GGA-PBEsol predicts that In_Zn (site 3 of 3) in ordered Mg0.4Zn0.6Te [Cm] (1 out of 9) has a calculated largest energy gap near the Fermi level of 0.977 eV and a calculated electronic gap between occupied and empty levels of 0.000 eV.
HSE06@PBE predicts that SiS2-type BeBr2 has a calculated largest energy gap near the Fermi level of 6.515 eV and a calculated electronic gap between occupied and empty levels of 6.515 eV.
r2SCAN+rVV10 predicts that ordered LiTa0.5Nb0.5O3 [R3] has a calculated largest energy gap near the Fermi level of 3.957 eV and a calculated electronic gap between occupied and empty levels of 3.957 eV.
DFT-LDA gives Al_Be in chalcopyrite BeGeP2 (1 out of 8) a calculated largest energy gap near the Fermi level of 0.843 eV and a calculated electronic gap between occupied and empty levels of 0.000 eV.
PBE+D3(BJ) gives MoSSe [P3m1] a calculated largest energy gap near the Fermi level of 0.531 eV and a calculated electronic gap between occupied and empty levels of 0.531 eV. When MoSSe (P3m1) is measured, the band gap is 1.96 eV (film, 1 layer, 13 K, scanning tunnelling spectroscopy).
GGA-PBEsol gives ordered AlAs0.25Sb0.75 [I-42m] a calculated largest energy gap near the Fermi level of 0.982 eV and a calculated electronic gap between occupied and empty levels of 0.982 eV.
MS2 predicts that a neutral Al vacancy (site 2 of 3) in GaAlAs2 [P1] (24-atom cell) has a calculated largest energy gap near the Fermi level of 0.653 eV and a calculated electronic gap between occupied and empty levels of 0.000 eV.
PBEsol+D3 gives Sb2Se2Te [R3m] (under +2% of biaxial strain in the (0001) plane) (remark: doubtful) a calculated largest energy gap near the Fermi level of 0.225 eV and a calculated electronic gap between occupied and empty levels of 0.225 eV.